r2SCAN run on Au2Pd [C2/m], uniaxial strain ε = -1.2% along [010] finished: volume = 16.6 Å³/atom
SevenNet-0+D3(BJ) (machine-learned potential) run on Al2InAs3 [Imm2] finished: volume = 24.5 Å³/atom
HSE06 run on trimanganese silicide [Pm-3n], 2 GPa (remark: doubtful) finished: volume = 15.1 Å³/atom; vs lab value: Mn3Si (Fm-3m) at ambient pressure: volume = 11.71 Å³/atom (diffraction)
LAK run on HgPt2Sc [P4/mmm] finished: volume = 18.3 Å³/atom
MACE-MPA-0 (machine-learned potential) run on SrPbSSe [R3m] finished: volume = 29.2 Å³/atom
PBEsol run on SnGe2STe2 [P-3m1], 3 GPa finished: volume = 23.7 Å³/atom
r2SCAN+D3(BJ) run on ordered Ga2SSe1.5Te0.5 [Pm] finished: volume = 22.8 Å³/atom
r2SCAN run on NiCu6 [R-3] finished: volume = 11.3 Å³/atom